DFT results

1. In₃GaSe₂S₂ (R3m, #160), +2.4% biaxial strain parallel to (0001): MACE-MPA-0+D3(BJ) (machine-learned potential) volume 28.2 Å³/atom
2. baddeleyite-type hafnium(IV) oxide: PBE density 9.847 g/cm³, mean distance to the nearest neighbour 2.094 Å, lattice constant a 5.167 Å, lattice constant b 5.217 Å, lattice constant c 5.343 Å, β of the conventional cell 99.73 ° [measured: density = 10.108 g/cm³ (monoclinic, baddeleyite type, 298 K, X-ray density), a = 5.117, b = 5.175, c = 5.291 Å (on the paper's own axes)]
3. Co3RuSi8 (Pmmm): PET-OMat-S (machine-learned potential) lowest optical phonon at the zone centre (negative if imaginary) 100.0 cm⁻¹
4. LaB6 (Pm-3m), +3% biaxial strain in the (001) plane: PET-OMat-S (machine-learned potential) volume 10.8 Å³/atom [measured: unstrained LaB6 (Pm-3m): volume = 10.26 Å³/atom (diffraction)]
5. HfVO₄ (P2₁, #4), (010) in-plane biaxial strain of +3%, no out-of-plane cell relaxation: PBE density of states within about 0.4 eV of the Fermi level 0.356 states/eV per atom, spin polarisation near the Fermi level 97.73 %, largest spin moment on one atom 0.758 μB, mean in-plane stress, positive in tension 9.521 GPa
6. demicheleite-(Cl) (BiSCl) (Pnma), +0.5% biaxial strain in the (001) plane: r2SCAN+D3(BJ) lattice constant a 7.848 Å, lattice constant b 4.008 Å, lattice constant c 9.845 Å, density 5.931 g/cm³, mean distance to the nearest neighbour 2.709 Å, shortest distance from Cl to its first shell of neighbours 2.906 Å [measured: BiSCl (Pnma): a = 7.75, b = 3.994, c = 9.976 Å (powder X-ray diffraction, on the paper's own axes); unstrained BiSCl (Pnma): density = 6.04 g/cm³ (298 K, X-ray)]
7. BaSrCrO4 (Pna21): PBE+U largest spin moment on one atom 1.960 μB
8. MgY₂Ge₂ (P4/mbm, #127), -3% biaxial strain parallel to (100): PBEsol lattice constant c 4.063 Å, density 5.517 g/cm³, mean distance to the nearest neighbour 2.699 Å, shortest distance from Mg to its first shell of neighbours 2.768 Å, longest distance from Mg to its first shell of neighbours 2.926 Å, strain normal to the (100) plane 2.304 %
9. Ni2In-type Mn₂Sn (P6₃/mmc, #194), uniaxial strain ε = -1% along [1-100]: PET-OMat-S (machine-learned potential) volume 16.0 Å³/atom [measured: unstrained Mn2Sn (P63/mmc): volume = 15.23 Å³/atom (diffraction)]
10. Hf2ZrN2 (R3m): SevenNet-0 (machine-learned potential) (remark: without LO-TO splitting) highest zone-center phonon 557 cm-1
11. CeMg (Pm-3m), +2.4% uniaxial strain along [001]: PET-OMat-S (machine-learned potential) energy relative to the unstrained cell 0.625 meV/atom, uniaxial stress, positive in tension 0.306 GPa
12. MnZn₃ (Pm-3m, #221): LDA magnetic moment 0.44 μB/atom
13. RuCoSi₄ (P4/mmm, #123), under 16 GPa pressure: PBE density of states within about 0.2 eV of the Fermi level 0.366 states/eV per atom
14. GeHfO₄ (Cmmm, #65), uniaxially strained by -2.4% along [001], zero transverse strain: vdW-DF-cx calculated smallest direct gap 1.628 eV
15. molybdenum(IV) selenide, freestanding sheet, in-plane εxx = εyy = +2.25%: Stillinger-Weber (force field) energy relative to the unstrained cell 12.85 meV/atom, mean in-plane stress, positive in tension 2.753 N/m
16. tungsten(VI) sulfide (Imma, #74): GFN1-xTB (tight binding) calculated band gap 0.00 eV
17. MgNiO2 (R-3m), +2.4% biaxial strain in the (0001) plane: mBJ largest spin moment on one atom 1.771 μB
18. La3Mn3Al2C2 (P-4m2), at 4 GPa: PBEsol change in volume -5.899 %
19. AlPN₂ (Pmma, #51): LDA (remark: doubtful: it includes the strain energy of another functional's geometry) formation energy -0.39 eV/atom
20. ZrNbP (Pnma, #62), -2.4% biaxial strain parallel to (001): PBEsol longest distance from Nb to its first shell of neighbours 2.730 Å, strain normal to the (001) plane 1.540 %
21. VMoS₂Se₂ (P-6m2, #187), lattice parameters set to WMoS₂Se₂ values: PBE magnetic moment 0.15 μB/atom
22. MgGeSi2O6 (R3): HSE06 calculated smallest direct gap 4.587 eV
23. VNi2AlO6 (R3): r2SCAN (remark: doubtful) hole mass (harmonic mean over directions) 2.686 m_e
24. PbSrTi₂O₆ (Fm-3m, #225), uniaxial strain ε = +2% along [001]: PBEsol energy relative to the unstrained cell 3.629 meV/atom, uniaxial stress, positive in tension 4.944 GPa